Calculated properties

Compound	Space group	System	measured	Theory	Theoretical widest gap near the Fermi level [eV]	Theoretical gap between filled and empty levels [eV]
ordered LiTa₀.₅Nb₀.₅O₃	R3, no. 146	W substituting for Nb, 1 in every 4 substituted	-	GGA-PBEsol	2.799	0.000
thallium hexafluorophosphate	R3̄m, no. 166	K substituting for Tl, 1 in every 4 substituted	-	HSE06@PBE	7.288	7.288
Ga₂AlN₃	P3m1, no. 156	-	Ga2AlN3 (alloy, P63mc): band gap = 4.09 eV (film, photoluminescence peak)	PBE0	4.189	4.189
ordered Mg₀.₅Zn₀.₅O	P6̄m2, no. 187	-	Mg0.5Zn0.5O (alloy): band gap = 4.5 eV (film)	HSE	2.958	2.958